Computed values

Formula	Space group	System	Theory	Remark	net spin moment [Bohr magnetons per atom]	observed
L21 AlCo2Ta	-	under uniaxial strain of -2.25% in the [110] direction	PBEsol+SOC	-	0.47	unstrained AlCo2Ta (Fm-3m): saturation moment per atom = 0.375 μB
Co4FeGe3	P4/mmm	-	PBEsol	-	0.84	-
GaMn2C	C2/m	-	LDA	-	0.88	-
Heusler Co2MnSi	Fm-3m	+4.5% (110) biaxial strain	r2SCAN+SOC	-	1.26	unstrained Co2MnSi (L2_1 full Heusler, Fm-3m): saturation moment per atom = 1.268 μB (4 K, neutron diffraction)
VMg3Se4	P-43m	-	r2SCAN	-	0.38	-
Co4Al2InGe	Pmmm	-	rVV10	-	0.21	-
KOsF6	R-3m	-	HSE06	-	0.38	-
GaAl2Co2Si	Imma	-	r2SCAN	-	0.04	-
InAgAu2Co	P3m1	-	TM	-	0.36	-
rhombohedral BFO	R3c	+2% (10-10) biaxial strain	r2SCAN	-	0.00	BiFeO3 (perovskite): saturation moment per atom = 0.01 μB (in a saturating field, 5 K, weak ferromagnetism of canted antiferromagnet, epitaxial film, SQUID magnetometry)
L21 Co2MnGe	-	-1.5% (001) biaxial strain	LDA	-	1.25	unstrained Co2MnGe (Fm-3m): saturation moment per atom = 1.278 μB (saturation magnetisation)
Au5Mn	Cmmm	-	r2SCAN+SOC	-	0.76	-
TaIrCoAl	R3m	-3% biaxial strain in the (110) plane, other dimensions held	r2SCAN	-	0.00	-
CoRuAu2	I-4m2	on the lattice of RuRhAu2	HSE12s	-	1.19	-
YBaCuFeO5	P4mm	-1% uniaxial strain along [001]	r2SCAN	not the ground state	0.54	-
Zn2BeMnO4	I-42m	-	AM05	-	0.62	-